Calculations on As_Ge in orthorhombic copper metagermanate in Pmma (1-in-8 replacement) with r2SCAN+D3(BJ) (remark: not the ground state) yield a unit-cell parameter a of 8.250 Å, a b of 2.947 Å, a cell length c of 4.873 Å, an average nearest-neighbor distance at the 4-coordinate dopant site of 1.706 Å and a relative change in mean atomic volume of 0.974 %.
With DFT (r2SCAN), we obtain for Ir_Os in rhombohedral OsLi₄H₆ in R-3c (1-in-4 replacement) (remark: doubtful) a unit-cell parameter a of 8.198 Å, a cell length c of 10.09 Å and a relative change in mean atomic volume of 0.002 %.
With BEEF-vdW, we obtain for Fe_Cr (site 2 of 5) in tetragonal Cr₅Nb₃N₄ in P4mm (1-in-20 replacement) (remark: doubtful: it includes the strain energy of another functional's geometry) a substitutional energy of 0.53 eV.
With DFT (r2SCAN), we obtain for a (1 0 0) slab of tetragonal AlCu₂Zr₅ in I4/mmm (film 8.6 angstroms in thickness) an average DOS within approximately ±0.2 eV of the Fermi level of 1.057 states/eV per atom.
With DFT (r2SCAN), we obtain for a (1 0 0) slab of monoclinic Ba₂OHI in C2/m (film 18.2 angstroms in thickness) an E_surf of 0.35 J/m2.
With DFT (r2SCAN), we obtain for rhombohedral AgBa₂Si in R3m a V/N of 41.4 A^3/atom.
With DFT-PBEsol, we obtain for Cu substituting for Ni (5-fold site) in HfTi2Ni2Si3 in Pm (1 in 8) a substitutional energy of 0.85 eV.
Calculations on tetragonal NiV in P4/mmm with PET-OMat-S (machine-learned potential) yield a formation energy of -0.19 eV atom⁻¹.
With AM05, we obtain for monoclinic Ga₆InP₃As₄ in Cm a calculated largest Eg near the Fermi energy of 0.625 eV and a calculated ε(lowest unoccupied) − ε(highest occupied) of 0.625 eV.
Calculations on the (010) surface of Pb4SnS3Se2 in Cm (8.4 Å film) with DFT (r2SCAN) yield an E_surf of 0.23 J/m2.
With HSEsol, we obtain for a (10-11) slab of hexagonal TaTi₂ in P6/mmm (film 4.5 angstroms in thickness) a calculated band gap Eg of 0.00 eV.
Calculations on W_Mo (q = 0) (site 2 of 2) in monoclinic Mo₂WTaS₈ in Pm (24-atom simulation cell) with rVV10 yield an average DOS within approximately ±0.4 eV of the Fermi level of 0.257 states/eV per atom.
Calculations on monoclinic Al₃Ga₃NAs₅ in Pm with DFT-PBEsol yield an average DOS within approximately ±0.4 eV of the Fermi level of 0.036 states/eV per atom.
With rMS-RPBEl, we obtain for the (010) surface of IrN2 in P21/c (4.9 Å film) (remark: doubtful) a vacuum work function of 5.49 eV.
Calculations on tetragonal Al₄Ir₂Ru₅CoTi₄ in I4mm (distant pair) with hybrid DFT (HSE06) (remark: doubtful: it includes the strain energy of another functional's geometry) yield a pair interaction energy E_int (negative values indicate attraction) of 0.184 eV.
Calculations on Cs3K3Te2SSe3 in R3 with DFT (r2SCAN) yield a mass per unit volume of 3.362 g/cm3, a nearest-neighbor distance averaged over all atoms of 2.960 Å, a unit-cell parameter a of 9.472 Å, a cell length c of 19.83 Å, an average distance between each Te atom and its closest neighbour of 2.597 Å and an average distance between each S atom and its closest neighbour of 2.287 Å.
With DFT-PBEsol, we obtain for CoPtNi2Si5 in P3m1 (remark: without LO-TO splitting) a highest phonon wavenumber at q = 0 (without LO–TO splitting) of 411 1/cm.
Calculations on triclinic CuPtRhTi in P-1 with DFT (r2SCAN) yield a bulk elastic modulus of 225 GPa.
Calculations on N_O (site 1 of 3) in B-divanadium pentoxide (doped with 10% nitrogen) with hybrid DFT (HSE06) yield a total magnetic moment per cell of 1 μB and a maximum spin magnetic moment on a single atom of 0.758 μB.
In the lab, bulk TiTe2 (P-3m1) shows a band gap of 0 eV (metallic, no gap). Calculations on an atomically thin sheet of hexagonal titanium(IV) telluride (TiTe₂) in P6₃mc (3-layer slab) with HSE06+D3(BJ) yield a calculated band gap Eg of 0.00 eV.
Calculations on Ag substituting for In (11-fold site) in BaAu4In6 in P-6m2 (1 in 18) with hybrid DFT (HSE06) (remark: doubtful) yield a substitutional energy of 0.09 eV.
Calculations on Li_Mg in rhombohedral Bi₂FeMgO₆ in R3 (1-in-4 replacement) with DFT (r2SCAN) (remark: doubtful) yield a substitutional energy of 2.32 eV.
Calculations on FeRuPd6Ni4 in C2/m with BLYP yield a magnetic moment per atom of 0.77 μ_B/atom.
With r2SCAN+rVV10, we obtain for a neutral Ca vacancy in Ca2NbN3 in Cmc21 (36-atom cell, from the pure elements) (remark: doubtful: it includes the strain energy of another functional's geometry) a defect formation energy of 7.20 eV.